- CdZnTe2 in I-42d: r²SCAN+rVV10 (remark: without LO-TO splitting) ω_max(Γ) 182 cm⁻¹
- BaSr3O4 in Pm-3m: r²SCAN (remark: without LO-TO splitting) ω_max(Γ) 304 cm⁻¹
- ZnMo2O7 in P2_1: r²SCAN (remark: without LO-TO splitting) ω_max(Γ) 1003 cm⁻¹
- ScUS3 in Cmcm: r²SCAN (remark: without LO-TO splitting) ω_max(Γ) 355 cm⁻¹
- MgCr4O8 in R-3m: r²SCAN+U (remark: has imaginary modes; without LO-TO splitting) ω_max(Γ) 691 cm⁻¹
- CaY2PdO6 in P2_1/c: r²SCAN (remark: has imaginary modes; without LO-TO splitting) ω_max(Γ) 641 cm⁻¹
- AgPdTi2F11 in C2/m: r²SCAN (remark: has imaginary modes; without LO-TO splitting) ω_max(Γ) 655 cm⁻¹
- GeV3O9 in Cc: r²SCAN+U (remark: without LO-TO splitting) ω_max(Γ) 1019 cm⁻¹
- La6TaO12 in R-3: r²SCAN (remark: without LO-TO splitting) ω_max(Γ) 696 cm⁻¹
- C8H18Cl4Si2 in P-1: r²SCAN+rVV10 (remark: without LO-TO splitting) ω_max(Γ) 3102 cm⁻¹
- Ba3Fe2O6 in I4/mmm: r²SCAN+U (remark: without LO-TO splitting) ω_max(Γ) 600 cm⁻¹
- Heusler LuPd2In: r²SCAN (remark: without LO-TO splitting) ω_max(Γ) 136 cm⁻¹
- TlCdZrF7 in Cmcm: r²SCAN (remark: has imaginary modes; without LO-TO splitting) ω_max(Γ) 590 cm⁻¹
- K2Sm2IrO7 in R-3c: r²SCAN (remark: without LO-TO splitting) ω_max(Γ) 708 cm⁻¹
- TaNiS5 in Cmcm: r²SCAN+rVV10 (remark: without LO-TO splitting) ω_max(Γ) 366 cm⁻¹
- YCoTeO6 in P-31c: r²SCAN+U (remark: without LO-TO splitting) ω_max(Γ) 747 cm⁻¹
- SnTe3O8 in Ia-3: r²SCAN (remark: without LO-TO splitting) ω_max(Γ) 847 cm⁻¹
- LiFeAs2O7 in C2: r²SCAN+U (remark: without LO-TO splitting) ω_max(Γ) 922 cm⁻¹
- Mn4Ta2O9 in P-3c1: r²SCAN+U (remark: without LO-TO splitting) ω_max(Γ) 781 cm⁻¹; vs lab value: highest zone-centre phonon = 789 cm⁻¹ (polycrystal, 295 K, Raman)
- CuAl in Pmma: r²SCAN (remark: without LO-TO splitting) ω_max(Γ) 328 cm⁻¹
- vacancy-ordered double perovskite Rb2TeBr6: r²SCAN+rVV10 (remark: has imaginary modes; without LO-TO splitting) ω_max(Γ) 196 cm⁻¹
- Ba2Sc2O5 in C2/c: r²SCAN (remark: without LO-TO splitting) ω_max(Γ) 757 cm⁻¹
- Cu3PO4 in P-3m1: r²SCAN (remark: without LO-TO splitting) ω_max(Γ) 1037 cm⁻¹
- Sr2PtO3 in Immm: r²SCAN (remark: has imaginary modes; without LO-TO splitting) ω_max(Γ) 645 cm⁻¹
- NiTeO3 in Pnma: r²SCAN+U (remark: without LO-TO splitting) ω_max(Γ) 696 cm⁻¹
- BiAlTeCl4 in I-4: r²SCAN+rVV10 (remark: without LO-TO splitting) ω_max(Γ) 519 cm⁻¹
- Mn3Pt in P-4m2: r²SCAN (remark: without LO-TO splitting) ω_max(Γ) 253 cm⁻¹
- Ba4SiAs4 in P-43n: r²SCAN+rVV10 (remark: without LO-TO splitting) ω_max(Γ) 349 cm⁻¹
- CuZnPdF6 in P-31c: r²SCAN (remark: without LO-TO splitting) ω_max(Γ) 468 cm⁻¹
- Ga2Te2Se in Cc: r²SCAN+rVV10 (remark: without LO-TO splitting) ω_max(Γ) 273 cm⁻¹
- CsCl-type IrGa: r²SCAN (remark: without LO-TO splitting) ω_max(Γ) 176 cm⁻¹
- ordered Ba0.375Sr0.625TiO3 in P4/mmm: r²SCAN (remark: has imaginary modes; without LO-TO splitting) ω_max(Γ) 810 cm⁻¹